First-principles data

compound & symmetry & system & theory & remark & result & experimental value \\
\hline
trigonal TiVN(11-20) & P3m1, no. 156 & 5.8-Å-thick slab & PBEsol+DMFT & - & calculated E_gap 0.00 eV & - \\
C54 titanium digermanide & Fddd, no. 70 & - & PET-OMat-S (machine-learned potential) & - & atomic volume 16.2 A^3/atom & volume 15.97 Å³/atom (diffraction) \\
FeCo2Pt & I-4m2 & - & BEEF-vdW & doubtful: it includes the strain energy of another functional's geometry & E_form -0.09 eV per atom & - \\
rhombohedral LaCu3S3 & R-3, no. 148 & Bi on the S site (Bi_S), 1 of 12 replaced & DFT-HSE06 & - & calculated largest energy gap near the Fermi level 1.208 eV; calculated energy separation between the highest filled and lowest empty states 0.000 eV & - \\
hexagonal CsLaTe2 & P63/mmc, no. 194 & - & DFT (LDA) & - & calculated largest energy gap near the Fermi level 1.610 eV; calculated energy separation between the highest filled and lowest empty states 1.610 eV & - \\
monoclinic Sr2TeSeV4O16 & C2/m, no. 12 & - & r²SCAN+rVV10 & - & E_form -2.30 eV per atom & - \\
trigonal La6RhCo2(11-20) & P-31m, no. 162 & 7.0-Å-thick slab & DFT-PBEsol & - & DOS within ~0.2 eV of EF 1.310 states/eV per atom & - \\
WMoS2Te2 & - & neutral W-site vacancy (V_W) in a sheet, 36-atom supercell & DFT-HSE06 & doubtful & VBM depth below vacuum 4.59 eV & - \\
monoclinic Al2SeSTe & Cc, no. 9 & - & WC & doubtful: it includes the strain energy of another functional's geometry & E_form -0.78 eV per atom & - \\
orthorhombic ZrAuCu2Ni2 & Imm2, no. 44 & - & SevenNet-0 (machine-learned potential) & - & incompressibility 154 GPa & - \\
rhombohedral V3C2(0001) & R-3c, no. 167 & 9.1-Å-thick slab & DFT-PBEsol & - & DOS within ~0.2 eV of EF 0.899 states/eV per atom & - \\
alpha-tungsten monocarbide & - & La on the W site (La_W), 1 of 18 replaced & r²SCAN+rVV10 & doubtful: it includes the strain energy of another functional's geometry & substitutional energy 6.97 eV & - \\